Calculated properties

pyrite-type SnO2 [Pa-3] was studied in PBE, where its mean atomic volume equals 12 A^3/atom. Measurements on SnO2 (P42/mnm) find a volume of 11.92 Å³/atom (diffraction). NaI3O8 [P-4] was studied in r²SCAN, where its mean atomic volume equals 16 A^3/atom. Within PBEsol, CaBi2 [Cmcm] is found to have a mean atomic volume of 30 A^3/atom. In experiments on it, the volume is 30.82 Å³/atom (diffraction). Within PBE, AgTlSe [Pnma] is found to have a mean atomic volume of 25 A^3/atom. As measured, it has a volume of 25.11 Å³/atom (diffraction). Within PBEsol, Sn2SiGeO8 [Imm2] is found to have a mean atomic volume of 10 A^3/atom. Within PBEsol, ScAlIn2O6 [R3] is found to have a mean atomic volume of 11 A^3/atom. Within r2SCAN+D4, LiF is found to have a mean atomic volume of 8 A^3/atom. When it is measured, the volume is 8.17 Å³/atom (diffraction). Within PBEsol, WSO2 [P4/mmm] is found to have a mean atomic volume of 17 A^3/atom. BaSrHf2O6 [Cmmm] was studied in SevenNet-l3i5 (machine-learned potential), where its mean atomic volume equals 14 A^3/atom. Within PBE, SnGeSi4O12 [C2] is found to have a mean atomic volume of 14 A^3/atom. GaAl4BAs6 [Cm] was studied in PBE, where its mean atomic volume equals 22 A^3/atom. CoNbO4 [C2/m] was studied in PET-OMAD-S (machine-learned potential), where its mean atomic volume equals 12 A^3/atom. Measurements on it find a volume of 11.76 Å³/atom (diffraction). YH2F [P6/mmm] was studied in PBEsol, where its mean atomic volume equals 14 A^3/atom. CuGaTe2 [R-3m] was studied in PBE, where its mean atomic volume equals 23 A^3/atom. B2 CoAl [Pm-3m] was studied in PBEsol, where its mean atomic volume equals 11 A^3/atom. Within vdW-DF, cubic SrF2 is found to have a mean atomic volume of 18 A^3/atom. When SrF2 (Fm-3m) is measured, the volume is 15.54 Å³/atom (diffraction).